{"compound": "monoclinic BiCdO2Br", "space_group": "P21/m, No. 11", "system": "(010) face, 6.3 Å thick", "method": "DFT (PBE)", "electron affinity χ [eV]": 2.91}
{"compound": "tetragonal AlInHgTe4", "space_group": "I-4, No. 82", "system": "neutral tellurium-on-indium antisite, 35-site supercell, all Δμ = 0 relative to the elemental phases", "method": "SevenNet-0+D3(BJ) (machine-learned potential)", "formation energy E_f [eV]": 1.18}
{"compound": "monoclinic SnNbS4", "space_group": "P2/m, No. 10", "method": "PBE+D3(BJ)", "ΔE_f [eV per atom]": -0.75}
{"compound": "orthorhombic CaSrH4", "space_group": "Pmn21, No. 31", "system": "(100) face, 3.7 Å thick", "method": "DFT (PBE)", "z_max − z_min of the slab's atomic positions [angstrom]": 2.557, "separation of the closest pair of atoms [angstrom]": 2.231}
{"compound": "rock-salt ZrN", "space_group": "Fm-3m", "system": "C substituting for N, 12.5% C", "method": "r2SCAN meta-GGA", "unit-cell edge length a [angstrom]": 4.604, "doped-site bond distance d_avg, averaged over the 6 nearest neighbours [angstrom]": 2.277, "relative variation of the volume per atom [%]": 1.103}
{"compound": "Ta2O5", "space_group": "Cmmm", "system": "(010) surface, 13.0 Å film", "method": "DFT (PBE)", "computed minimum direct band gap [eV]": 2.022, "experiment": "bulk Ta2O5 (Amm2): band gap 4.0 eV (powder, diffuse reflectance)"}
{"compound": "trigonal YAlO3", "space_group": "P3m1, No. 156", "system": "(11-20) face, 6.6 Å thick", "method": "DFT-LDA", "surface energy [J m⁻²]": 0.46}
{"compound": "MgZn2O3", "space_group": "Imm2", "system": "(010) surface, 19.4 Å film", "method": "PBE0@PBE", "electron affinity χ [eV]": 4.06}
{"compound": "monoclinic ZrHf2Se3Te3", "space_group": "Cm, No. 8", "system": "sheet, N = 2 layers", "method": "DFT (PBEsol)", "work function [eV]": 4.98}
{"compound": "GaAl", "space_group": "Aem2", "system": "(100) surface, 13.7 Å film", "method": "r2SCAN+D3(BJ)", "work function [eV]": 4.31}
{"compound": "cubic Ga3Al5Au4", "space_group": "P-43m, No. 215", "method": "r2SCAN meta-GGA", "density of states within about 0.4 eV of the Fermi energy [states/eV per atom]": 0.298}
{"compound": "rhombohedral VZrN2", "space_group": "R-3m, No. 166", "system": "(10-10) face, 5.4 Å thick", "method": "DFT-LDA", "remark": "doubtful: it includes the strain energy of another functional's geometry", "surface energy [J m⁻²]": 2.70}
{"compound": "Ge3Si", "space_group": "P63mc", "system": "(10-10) surface, 13.6 Å film, hydrogen-capped", "method": "rSCAN", "electron affinity χ [eV]": 3.62}
{"compound": "Ag3Cu3Sn2", "space_group": "Pmm2", "system": "Cd substituting for Ag (site 1 of 2), under -0.75% of biaxial strain in the (100) plane (on the ordered crystal's own axes), 8.33% Cd", "method": "DFT-LDA", "unit-cell edge length a [angstrom]": 4.507, "lattice constant b [angstrom]": 5.672, "lattice constant c [angstrom]": 4.853, "doped-site bond distance d_avg, averaged over the 12 nearest neighbours [angstrom]": 2.835, "relative variation of the volume per atom [%]": 0.183}
{"compound": "hexagonal molybdenum diboride", "space_group": "P63/mmc, No. 194", "system": "(10-10) face, 5.0 Å thick", "method": "DFT-LDA", "work function [eV]": 4.98}
{"compound": "tetragonal Fe2SSe", "space_group": "P4mm, No. 99", "system": "sheet, N = 2 layers", "method": "rev-vdW-DF2", "remark": "doubtful", "computed bandgap energy [eV]": 0.00}
{"compound": "orthorhombic NiGe", "space_group": "Pnma", "system": "(100) surface, 5.2 Å film", "method": "DFT-LDA", "density of states within about 0.2 eV of the Fermi energy [states/eV per atom]": 0.521}
{"compound": "fcc elemental silver", "method": "DFT (PBEsol)", "density of states within about 0.4 eV of the Fermi energy [states/eV per atom]": 0.277, "shear modulus (VRH average) [GPa]": 35.59, "E_Hill [GPa]": 97.11, "second-order elastic constant C11 [GPa]": 144.6, "second-order elastic constant C12 [GPa]": 106.6, "second-order elastic constant C44 [GPa]": 54.09, "experiment": "shear modulus 30.3 GPa (293 K, isotropic aggregate), Young's modulus 76 GPa (fcc), C11 124 GPa (fcc, 298 K), C12 93.67 GPa (300 K, adiabatic), C44 44.8 GPa (single crystal, 293 K, ultrasonic)"}
{"compound": "hexagonal CuCo", "space_group": "P-6m2, No. 187", "system": "(11-20) face, 4.9 Å thick", "method": "DFT (PBEsol)", "density of states within about 0.2 eV of the Fermi energy [states/eV per atom]": 1.089, "electron spin polarization in an energy window around E_F [%]": -69.55, "maximum site-projected spin moment [Bohr magnetons]": 1.847}
{"compound": "orthorhombic VTi3O8", "space_group": "Cmmm, No. 65", "system": "neutral oxygen vacancy (site 2 of 3), 24-atom simulation cell", "method": "r2SCAN meta-GGA", "total spin moment m_s of the cell [Bohr magnetons]": 3.995, "maximum site-projected spin moment [Bohr magnetons]": 1.263}
{"compound": "trigonal Pt3Se4Te2", "space_group": "P3m1, No. 156", "system": "arsenic on the tellurium site (site 1 of 2), 1 of 8 replaced", "method": "DFT (PBE)", "density of states within about 0.4 eV of the Fermi energy [states/eV per atom]": 0.278}
{"compound": "rhombohedral Nb2TaN3", "space_group": "R32, No. 155", "system": "(10-10) face, 8.8 Å thick", "method": "DFT (PBEsol)", "work function [eV]": 4.20}
{"compound": "orthorhombic Zn5S2Se2Te", "space_group": "Imm2, No. 44", "method": "MACE-MPA-0 (machine-learned potential)", "ΔE_f [eV per atom]": -0.68}
{"compound": "trigonal Ga2TeSe", "space_group": "P3m1, No. 156", "system": "sheet, N = 3 layers", "method": "PBEsol+D3(BJ)", "cleavage energy E_cl [J m⁻²]": 0.51}